DFT results

rVV10 predicts that bismuth telluroiodide (BiTeI) (C2/m, No. 12) has a ΔH_f of -0.49 eV per atom. In experiments on BiTeI (P3m1), the formation enthalpy is -82.58 kJ/mol, or -0.2853 eV/atom (298 K, EMF data of Aliev and Babanly 2008).
HSE06+D3 predicts that Li₂TeIBr₅ (Cm, No. 8) (uniaxial [100] strain of -2%) (remark: without LO-TO splitting) has a highest-frequency Γ mode without LO–TO splitting of 268 cm^-1.
DFT (PBEsol) predicts that PtAg₂Cu₃ (P2/m, No. 10) (at the lattice parameters of NiAg₂Cu₃) has a DOS within ~0.2 eV of E_F of 0.308 states/eV per atom.
HSE06+D3(BJ) gives WSeTe (C2/m, No. 12) ((100) plane strained biaxially by -3%) a DOS within ~0.2 eV of E_F of 0.199 states/eV per atom, a total energy per atom referenced to zero strain of 27.81 meV/atom and a mean in-plane stress σ_∥ (positive = tensile) of -7.062 GPa.